DFT results

HSE06 run on Zn3Cs2S4 in Ibam finished: theoretical minimum vertical gap between the valence and conduction bands = 3.90 eV, density = 4.15 g/cm^3, energy above the convex hull of competing phases = -31 meV per atom; vs measured: density = 4.22 g/cm³ (Cs2Mn3S4 type, directly measured density)
HSE06 run on Ag2TiBr6 in R-3 finished: theoretical minimum vertical gap between the valence and conduction bands = 2.07 eV
HSE06 run on AlInCaP2 in P63mc finished: theoretical minimum vertical gap between the valence and conduction bands = 1.95 eV
PBE run on barium tungstate in P3121 finished: theoretical minimum vertical gap between the valence and conduction bands = 4.80 eV
HSE06 run on Cs2KAuF6 in I4/mmm finished: theoretical minimum vertical gap between the valence and conduction bands = 3.13 eV
r2SCAN run on AuCsO in Cmcm finished: theoretical minimum vertical gap between the valence and conduction bands = 1.96 eV
r2SCAN+U run on Fe2Tl3Na5O10 in C2/m finished: theoretical minimum vertical gap between the valence and conduction bands = 1.32 eV
HSE06 run on La4BiO4Br in Cmmm finished: theoretical minimum vertical gap between the valence and conduction bands = 2.42 eV
r2SCAN+U run on Na3Mn2O5 in P1 finished: theoretical minimum vertical gap between the valence and conduction bands = 1.19 eV
r2SCAN+rVV10 run on barium hydride in P4/nmm finished: theoretical minimum vertical gap between the valence and conduction bands = 3.73 eV
HSE06 run on Si3H3N2Cl7 in P1 finished: theoretical minimum vertical gap between the valence and conduction bands = 6.10 eV
HSE06 run on AlCoSb2Se6 in P21/m finished: theoretical minimum vertical gap between the valence and conduction bands = 1.44 eV
HSE06 run on Na2B3O in Cmmm finished: theoretical minimum vertical gap between the valence and conduction bands = 0.50 eV
r2SCAN run on CoMnS2 in I-42d finished: theoretical minimum vertical gap between the valence and conduction bands = 0.94 eV
r2SCAN run on InNaRb2P2 in Ibam finished: theoretical minimum vertical gap between the valence and conduction bands = 1.52 eV
r2SCAN run on double perovskite barium ytterbium niobate finished: theoretical minimum vertical gap between the valence and conduction bands = 1.05 eV
HSE06 run on ScAgTe2 in P3m1 finished: theoretical minimum vertical gap between the valence and conduction bands = 1.87 eV, density = 5.77 g/cm^3, energy above the convex hull of competing phases = 28 meV per atom
r2SCAN+D4 run on HSF in P-4 finished: theoretical minimum vertical gap between the valence and conduction bands = 4.05 eV
HSE06 run on lanthanum oxyfluoride in P4/nmm finished: theoretical minimum vertical gap between the valence and conduction bands = 6.35 eV
r2SCAN+rVV10 run on Be2(BO3)(OH)·H2O in P1 finished: theoretical minimum vertical gap between the valence and conduction bands = 6.29 eV
PBE run on Zn3LaAs3 in P63/mmc finished: theoretical minimum vertical gap between the valence and conduction bands = 0.34 eV
HSE06 run on double perovskite InCs2SbBr6 finished: theoretical minimum vertical gap between the valence and conduction bands = 0.45 eV
HSE06 run on lithium orthothiostannate in I41/amd finished: theoretical minimum vertical gap between the valence and conduction bands = 2.60 eV; vs measured: Li4SnS4 (orthorhombic, Pnma): band gap = 3.54 eV
r2SCANh run on BiLa2H3 in P-3m1 finished: theoretical minimum vertical gap between the valence and conduction bands = 1.77 eV, theoretical E_gap with SO coupling = 1.04 eV, density = 7.14 g/cm^3, energy above the convex hull of competing phases = 36 meV per atom
HSE06 run on LiCuO2 in C2/m finished: theoretical minimum vertical gap between the valence and conduction bands = 2.89 eV, density = 4.54 g/cm^3, energy above the convex hull of competing phases = 52 meV per atom
r2SCAN run on FeCuLiF6 in P42nm finished: theoretical minimum vertical gap between the valence and conduction bands = 0.84 eV
r2SCAN run on NiCr2O4 in C2/m finished: theoretical minimum vertical gap between the valence and conduction bands = 0.95 eV; vs measured: NiCr2O4 (spinel, Fd-3m): optical gap = 1.8 eV (ceramic, 298 K, UV-Vis absorption)
r2SCAN+U run on Mn2La3As2F7 in P4mm finished: theoretical minimum vertical gap between the valence and conduction bands = 1.13 eV
PBEsol run on TlAgHgTeSe in Pnma finished: theoretical minimum vertical gap between the valence and conduction bands = 0.40 eV
HSE06 run on ThCeN3 in C2/m finished: theoretical minimum vertical gap between the valence and conduction bands = 1.21 eV
HSE06 run on CsIClF3 in Immm finished: theoretical minimum vertical gap between the valence and conduction bands = 3.67 eV
HSE06 run on 2H-cadmium iodide finished: theoretical minimum vertical gap between the valence and conduction bands = 3.65 eV; vs measured: CdI2 (P63mc): smallest direct gap = 3.8 eV (at an unstated temperature, by optical reflectivity, on a single crystal)